| Compound | Space group | System | Method | Result | expt. |
|---|---|---|---|---|---|
| KAgZrF6 | P312 | at 10 GPa | HSE12+SOC | calculated bandgap energy 5.6 eV | - |
| Na3InP2 | Ibam | -2% biaxial strain in the (001) plane | WC | calculated smallest direct gap 0.866 eV | unstrained Na3InP2 (P21/c): band gap = 1.37 eV (powder, UV-Vis reflectance) |
| CdAg | No. 141 | - | MS1 | DOS within ~0.2 eV of E_F 0.267 states/eV per atom | - |
| BeCdGeS₃O | No. 1 | +2% biaxial strain in the (010) plane | r2SCAN meta-GGA | static ε_r 9 | - |
| HgSiPH | No. 156 | - | MN15-L | harmonic mean of the directional hole effective masses 0.450 m₀ | - |
| Ag₂Cu₄AsPS₈ | No. 6 | - | MACE-MPA-0 (machine-learned potential) | polycrystalline transverse sound velocity 2.142 km/s; Θ_D (elastic) 265.9 K | - |
| Ba₈NiPt₃ | No. 166 | - | DFT (PBEsol) | elastic constant C33 15.49 GPa; elastic constant C44 4.70 GPa; max. Γ phonon freq. (computed cell) 109.5 cm^-1; mixing energy relative to Ba₂Pt and Ba₂Ni in the R3̄m structure 2.679 meV atom⁻¹; polycrystalline Poisson's ratio ν (Hill average) 0.295; longitudinal sound velocity v_l (polycrystalline) 2.054 km/s | - |
| AgSbSn2 | P4/mmm | - | r2SCAN meta-GGA | theoretical density 7.914 g/cm^3; mean nearest-neighbour distance 3.122 Å; length of lattice vector a 3.293 Å; unit cell dimension c 9.037 Å; avg. NN distance at the Sb site (12 neighbors) 3.388 Å | - |
| Mg₄ZnS₃Se₂ | No. 160 | +0.5% biaxial strain in the (0001) plane | DFT (PBEsol) | static ε_r 8 | - |
| Ti₂WC₂ | No. 160 | - | r2SCAN meta-GGA | E_f -0.8 eV per atom | - |
| PtAu | No. 123 | 3 + 3 superlattice | r2SCAN meta-GGA | intrinsic resistivity at 300 K 21 μΩ cm | Au0.5Pt0.5 (alloy): resistivity = 43.5 μΩ cm (quenched single-phase solid solution, approximate maximum near 50% Au) |
| Li2AlGaS3Se | P1 | - | r²SCAN+D3(BJ)-ATM | average electron effective mass 0.44 m₀ | - |
| Zr₂Pt₃In₂ | No. 166 | - | HSE06 hybrid DFT | calculated bandgap energy 0.0 eV | - |
| Ag3AuSn | Cm | - | r2SCAN meta-GGA | V/N 19 Å3/atom | - |
| GeO | No. 198 | - | DFT (PBEsol) | max. Γ phonon freq. (computed cell) 447.8 cm^-1 | - |
| Sc₆Co₃NiZn₂ | No. 107 | - | r2SCAN meta-GGA | magnetization M 0.2 μB per atom | - |